formula; space group; case; expt.; theory; remark; result
SrHgSi; P63/mmc, No. 194; uniaxially strained by +0.8% along [0001]; -; r2SCAN; doubtful: the k-mesh, or the interpolation on it, may be too coarse; "lattice parameter a 4.484 Å; minimum first-shell distance around Hg 2.589 Å; d_max from Hg to its first coordination shell 2.589 Å; mean transverse strain ε_trans -0.110 %"
Mg3TaRh4; R-3m, No. 166; -; -; PBEsol; without LO-TO splitting; maximum zone-center phonon frequency (no LO-TO splitting) 321 1/cm
HfCoNiSi2; I-4m2, No. 119; -; -; r2SCAN; -; "lattice parameter a 3.734 Å; c-axis lattice parameter 9.558 Å; density ρ 8.778 g/cm^3; mean nearest-neighbor separation 2.366 Å"
In3NO3; R-3m, No. 166; -; -; r2SCAN; -; "density ρ 7.033 g/cm^3; mean nearest-neighbor separation 2.124 Å; lattice parameter a 6.438 Å; c-axis lattice parameter 16.04 Å; average distance from the In site to its first coordination shell 2.192 Å"
Mn2RhB2; Cmmm; -; -; r2SCAN; -; d_max from Rh to its first coordination shell 2.253 Å
L12 Pt3Ag; -; under biaxial strain of +1.6% in the (001) plane; -; EAM (force field); -; wavenumber of the lowest-lying optical phonon at the Brillouin zone centre (negative if imaginary) 90.43 1/cm
TiB3N4; Pm; -; -; PET-OMAD-S (machine-learned potential); -; wavenumber of the lowest-lying optical phonon at the Brillouin zone centre (negative if imaginary) 186.0 1/cm
Sr2HgP2; I4/mmm, No. 139; -; -; r2SCAN; -; average volume per atom 31.2 Å³ per atom
Sc3Te2Se; P-3m1, No. 164; uniaxially strained by -3% along [0001]; -; r2SCAN; -; mean transverse strain ε_trans 1.103 %
calcium fluorotitanate; Fm-3m, No. 225; uniaxially strained by +2% along [110]; -; r2SCAN+D3(BJ)-ATM; -; "strain-induced change in total energy 0.728 meV atom⁻¹; uniaxial stress (tension positive) 0.689 GPa"
RbKNa4H6; C2/m, No. 12; -; -; r2SCAN; doubtful; mh* (harmonic average over directions) 1.776 m₀
Hf2TaSe4Te2; P3m1; +0.5% uniaxial strain along [1-100]; -; vdW-DF-cx; -; N(E) within ~0.2 eV of EF 0.378 states/eV per atom
W8Hg; I4/mmm, No. 139; uniaxially strained by +1.2% along [001]; -; r2SCAN; -; wavenumber of the lowest-lying optical phonon at the Brillouin zone centre (negative if imaginary) 61.20 1/cm
Hf2C; P-31m, No. 162; -; -; HSE06; -; wavenumber of the lowest-lying optical phonon at the Brillouin zone centre (negative if imaginary) 47.27 1/cm
tetragonal barium molybdate(VI); -; under biaxial strain of +0.75% in the (001) plane; -; vdW-DF3-opt1; -; "strain-induced change in total energy 0.550 meV atom⁻¹; mean in-plane stress σ∥ (positive = tensile) 0.810 GPa"
HgIn4As4Te; R3m, No. 160; -; -; PBEsol; without LO-TO splitting; maximum zone-center phonon frequency (no LO-TO splitting) 214 1/cm
ZrZnGa2; P4/mmm, No. 123; -; -; PET-OMat-S (machine-learned potential); -; B0 98 GPa
YAg4Zn2; I4/mmm; -; -; PBEsol; -; "single-crystal elastic constant C33 188.7 GPa; single-crystal elastic constant C44 21.01 GPa; largest normal-mode wavenumber at the simulation cell's Brillouin-zone center 208.3 1/cm; Poisson's ratio (Hill) 0.384; longitudinal acoustic velocity (polycrystalline average) 3.935 km s⁻¹; polycrystalline shear wave velocity 1.710 km s⁻¹"
SrTiN2; I-42d, No. 122; -; -; PBEsol; -; electron band mass 1.44 m₀
Ge4S2SeTe; C2/m, No. 12; -; -; HSE06; -; calculated bandgap energy 0.38 eV
FeCd2Ag; P4/mmm; +3% biaxial strain in the (001) plane; -; MACE-MPA-0 (machine-learned potential); -; average volume per atom 18.2 Å³ per atom
BaTiMnSb2O; Pmmm, No. 47; -; -; PBEsol; -; wavenumber of the lowest-lying optical phonon at the Brillouin zone centre (negative if imaginary) 73.22 1/cm
Hf2SSeTe2; P3m1; -; -; rVV10; -; formation energy -1.11 eV per atom
TiPtCu4; F-43m, No. 216; [110], [001] shear strain component = +4.5%; -; EAM (force field); without LO-TO splitting; maximum zone-center phonon frequency (no LO-TO splitting) 412 1/cm
gamma-trisilicon tetranitride; -; uniaxially strained by +1.6% along [001]; unstrained Si3N4 (beta, P63/m): highest zone-centre phonon 1045 cm⁻¹ (ceramic, 300 K, micro-Raman); r2SCAN; without LO-TO splitting; maximum zone-center phonon frequency (no LO-TO splitting) 972 1/cm
HfIrCu4; F-43m, No. 216; -; -; r2SCAN; -; "lattice parameter a 6.793 Å; density ρ 13.24 g/cm^3; mean nearest-neighbor separation 2.534 Å"
CaMnF6; R-3, No. 148; uniaxially strained by -1.5% along [0001]; -; HISS; -; "max. atomic spin moment ms 2.653 Bohr magnetons; strain-induced change in total energy 0.368 meV atom⁻¹; uniaxial stress (tension positive) -0.386 GPa"
Ca2CdSe2F2; P-4m2, No. 115; -; -; r2SCAN; -; formation energy -2.66 eV per atom
MgHg2Zn2O5; R3m, No. 160; -; -; r2SCAN; -; formation energy -1.26 eV per atom
Mo2AsP; Pmn21, No. 31; -; -; r2SCAN; -; "lattice parameter a 3.314 Å; b-axis length 5.889 Å; c-axis lattice parameter 6.313 Å; density ρ 8.028 g/cm^3; mean nearest-neighbor separation 2.476 Å"
wolframite-type scandium orthoniobate; P2/c, No. 13; uniaxially strained by -2% along [001]; unstrained ScNbO4 (monoclinic wolframite-type, P2/c): band gap 4.8 eV (powder, UV-vis diffuse reflectance); HISS; -; calculated bandgap energy 6.11 eV
MgCu2PbTe4; I-42m; -; -; r2SCAN+rVV10; -; formation energy -0.31 eV per atom